Simulation summary

crystal, space group, case, functional, remark, result, observed
γ′-GaSe, "R-3m, no. 166", "isolated sheet, 2-layer slab", r2SCAN+D3(BJ), -, computed minimum direct band gap 1.923 eV, "bulk GaSe (2H epsilon layered hexagonal, P-6m2): smallest direct gap 2.02 eV (300 K, optical absorption)"
Mn2FeGa(110), "Fm-3m, no. 225", 8.2 Å thick film, DFT-LDA, doubtful: it includes the strain energy of another functional's geometry, specific surface energy 2.38 J m-2, -
ScNiAlN, P4/nmm, "(100) surface, 5.0 Å film", PBEsol+DMFT, -, computed band-gap energy 0.00 eV, -
Ba2Pd4SbBi3, "C222, no. 21", "Ge_{Bi} center (4-fold site), substitution level 1/9", DFT (PBEsol), -, density of states N(E) averaged over approximately E_F ± 0.4 eV 0.516 states/eV per atom, -
TaVN, "P3m1, no. 156", "Mo_{Ta} center, substitution level 1/9", HSE06 hybrid DFT, -, substitution energy 1.11 eV, -
WPt2Al4, C2/m, -, PET-OMat-S (machine-learned potential), -, mean atomic volume 15.9 Å3/atom, -
CaNi2Ga(10-10), "P6_3/mmc, no. 194", 3.5 Å thick film, DFT (PBEsol), -, specific surface energy 1.65 J m-2, -
1T-SiTe2, P-3m1, -, HSE06 hybrid DFT, -, computed band-gap energy 0.00 eV, -
MoZnInF6(11-20), "P312, no. 149", 11.0 Å thick film, r2SCAN meta-GGA, -, net spin moment 0.33 μB/atom, -
Sn4Si9C, Cm, -, r2SCAN meta-GGA, -, formation enthalpy 0.25 eV per atom, -
IrRhCoAl3, P4mm, "Ag substituting for Ir, 1 in 4", PET-OMat-S (machine-learned potential), -, substitution energy 2.28 eV, -
In6Te2Se3S, P3m1, "Pb substituting for In (site 6 of 6), 1 in 18", r2SCAN+D3(BJ), -, substitution energy 1.31 eV, -
beta-PbO2, P42/mnm, "Cu substituting for Pb, 1 in 8", r2SCAN meta-GGA, "doubtful: the moment doesn't fit the electron count, so bands are partly filled on this k-mesh", M_tot per cell 0.531 μB; largest atomic spin magnetic moment 0.236 μB, -
MgZn5S5Se, "P3m1, no. 156", "P_{Se} center, substitution level 1/4", HSE06 hybrid DFT, "doubtful: the k-mesh, or the interpolation on it, may be too coarse", M_tot per cell 0.000 μB; largest atomic spin magnetic moment 0.000 μB, -
TiVMn2S8, "P-1, no. 2", -, rVV10, doubtful, computed band-gap energy 0.00 eV, -
BaRuRhP2, "I-4m2, no. 119", -, r2SCAN meta-GGA, -, formation enthalpy -1.13 eV per atom, -
CoNi3Cu2Al6, Amm2, "Si substituting for Al (next to 6 Al, 2 Cu and 6 Ni), 1 in 12", SOGGA, -, substitution energy 0.15 eV, -
KScSeTe, "R3m, no. 160", "neutral V_{Te} center, periodic cell with 28 atoms", DFT (PBEsol), "doubtful: the moment doesn't fit the electron count, so bands are partly filled on this k-mesh", M_tot per cell 1.171 μB; largest atomic spin magnetic moment 0.114 μB, -
Sc5GaN6, "C2/m, no. 12", -, r2SCAN meta-GGA, -, formation enthalpy -1.84 eV per atom, -
AlB3N4(11-20), "R3m, no. 160", 6.7 Å thick film, HSE06 hybrid DFT, -, IP 6.14 eV, -
NbIn, "I4/mmm, no. 139", -, r2SCAN meta-GGA, -, a 9.967 Å; lattice parameter c 3.431 Å, -
CaLaNiCu(010), "Amm2, no. 38", 5.9 Å thick film, HSE06 hybrid DFT, -, E_vac − E_F 3.29 eV, -
Fe2PtPdNi2, P4/mmm, "(110) surface, 11.1 Å film", HISS, "doubtful: the cells may be in different spin or electronic states, so their differences needn't come from the stated change", net spin moment 1.48 μB/atom, -
ordered Zr0.5Ti0.5AsTe(100), "Imm2, no. 44", 5.4 Å thick film, DFT-LDA, -, computed band-gap energy 0.00 eV, -